rhombohedral BiFeO3 (R3c), under uniaxial strain of +1% in the [11-20] direction by DFT (PBE) (remark: not the ground state) → volume per atom 12.5 A^3/atom [experimental value: unstrained BiFeO3 (R3c): volume = 12.36 Å³/atom (296 K, diffraction)]
antiperovskite Sr3NBi by PBE+D3(BJ) → volume per atom 28.5 A^3/atom
InTeI, sheet by PW91 → VBM depth below vacuum 6.21 eV
Lu6Ni8Zn15 (Fm-3m) by DFT (PBE) → largest atomic spin magnetic moment 0.000 μB
ordered InP0.5As0.25Sb0.25 (P-4m2), P = 8 GPa by DFT (PBEsol) (remark: without LO-TO splitting) → ω_max(Γ) 342 1/cm
ZrWMo2N4 (P2/m), P = 4.5 GPa by DFT (r2SCAN) → volume per atom 10.4 A^3/atom
rhombohedral Sb (R-3m), +1% biaxial strain in the (0001) plane by DFT (PBEsol) → lowest optical-branch frequency at the BZ center (negative for an imaginary mode) 80.48 1/cm
InAlO3 (R32), under uniaxial strain of +0.75% in the [0001] direction by DFT (PBEsol) → volume per atom 10.6 A^3/atom
AlTaO4 (Cmmm) by WC → formation energy per atom -3.10 eV per atom
TiSnO4 (P-3m1), P = 2 GPa by DFT (PBE) → harmonic mean of the directional hole effective masses 1.375 m_e
NaYCr2O6 (Pmn2_1) by PBE+U → magnetization M 0.40 μ_B/atom
ordered Sn0.25Ge0.5Si0.25O2 (Immm) by DFT (PBEsol) → volume per atom 9.7 A^3/atom